Computed values

Calculations on Ti7RuV16O32 in I-42m with r2SCAN+U yield an incompressibility of 181 GPa.
Calculations on O8 Pb2 Ti3 in C2/m with G0W0@r2SCAN (with r2SCAN's spin-orbit coupling added) yield a calculated spin-orbit-corrected G0W0 minimum direct gap of 3.46 eV and a calculated E_g,dir − E_g (G0W0+SOC) of 0.20 eV.
Calculations on O10 Sn3 Ti2 in P42/mnm with r2SCAN yield an incompressibility of 215 GPa.
Calculations on the (10-11) surface of Pt2GaSi2 in P63/mmc with r2SCAN yield a surface energy γ of 1.32 J m⁻².
With r2SCAN, we obtain for Cr1 Ga1 Ni6 in P4/mmm an elongation of the crystal's equilibrium form of 1, a particle flatness (Wulff model) of 1.05, a surface energy weighted by Wulff facet area fractions of 2.17 J m⁻², an energy of formation for a particle 5 nanometres in size of 0.060 eV per atom, a particle sphericity from the Wulff construction of 0.93 and a relative area of the {001} form in the equilibrium morphology of 10 %.
Calculations on the (100) surface of Ba7 O32 Ti1 W8 in I-4 with r2SCAN yield a surface energy γ of 0.86 J m⁻².
Calculations on O4 Se1 Te1 in Ima2 (start: r²SCAN) with G0W0@r2SCAN yield a minimum over k of E_c(k) − E_v(k) in r2SCAN-based G0W0 of 5.13 eV and a G₀W₀/r²SCAN gap difference E_g(direct) − E_g(fundamental) of 0.12 eV.
Calculations on Ba2 O6 Se1 Sr1 in Fm-3m with HSE06 yield a calculated direct gap E_g^dir of 4.57 eV and a bandgap calculated with spin–orbit coupling (SOC) of 4.57 eV.
With r2SCAN, we obtain for Mo5 O17 Tl4 in P-1 an atomic volume of 16.4 Å³ per atom. In experiments on Mo5 O17 Tl4 (P-1), the volume is 16.20 Å³/atom (diffraction).
Calculations on CeCo2Ge2 in I4/mmm with r2SCAN yield a crystallographic density D_x of 8.10 g cm⁻³, a formation energy with respect to competing phases of -33 meV per atom, an E_coh of 4.78 eV per atom and a density of states at the Fermi energy of 0.78 per eV per atom.
With r2SCAN+U, we obtain for α-MnMoO4-type CrVO4 a volume increase of the Li-filled structure relative to the unfilled host of 7.2 %, an average lithium insertion voltage of 2.02 V, an E_hull of the Li-filled phase (that phase excluded from the hull) of 151 meV per atom, a lithium uptake in atoms per formula unit of 1 and a mean binding energy of lithium atoms in the host's interstices of 2.02 eV.
Calculations on interstitial O in L12 TiAl3 in Pm-3m with r2SCAN yield a binding energy of an extra oxygen atom to the host lattice of 2.82 eV, an effective volume of one added oxygen atom of 11.7 Å^3 and a M_tot(host cell + one O atom) − M_tot(host cell) of 0.00 μ_B.
With r2SCAN+rVV10, we obtain for Ge5SbTe7 in Cm a crystallographic density D_x of 6.27 g cm⁻³, a formation energy with respect to competing phases of 59 meV per atom, an E_coh of 3.15 eV per atom and a density of states at the Fermi energy of 0.41 per eV per atom.
Calculations on Y3CuSiSe7 in P63 with HSE06 yield a calculated direct gap E_g^dir of 2.62 eV, a crystallographic density D_x of 5.49 g cm⁻³ and a formation energy with respect to competing phases of 2 meV per atom. When Y3CuSiSe7 (P63) is measured, the density is 5.565 g/cm³ (hexagonal, calculated from X-ray cell).
Calculations on Sr2VN3 in C2/c with r2SCAN+rVV10 yield a crystallographic density D_x of 4.68 g cm⁻³, a formation energy with respect to competing phases of -207 meV per atom and an E_coh of 5.28 eV per atom.
With r2SCAN, we obtain for the (10-11) surface of Ag1 Cu2 Sn1 in P63/mmc a surface energy γ of 1.03 J m⁻².